Calculated properties

## NbYMg₂O₆ [R3, #146]
HSE06 results
calculated band gap: 5.41 eV

## open-framework elemental silicon (Si24)
r²SCAN results
remark: without LO-TO splitting
ω_max(Γ): 537 cm^-1
lab value: Si (diamond cubic, Fd-3m): highest zone-centre phonon 520 cm⁻¹ (single crystal, micro-Raman)

## ordered InP₀.₂As₀.₄Sb₀.₄ [R3m, #160]
HSE06 results
D(E) averaged from about 0.2 eV below to about 0.2 eV above EF: 0.027 states/eV per atom

## RhLiKRbH₆ [P3m1, #156]
PBEsol results
static dielectric constant κ: 7.5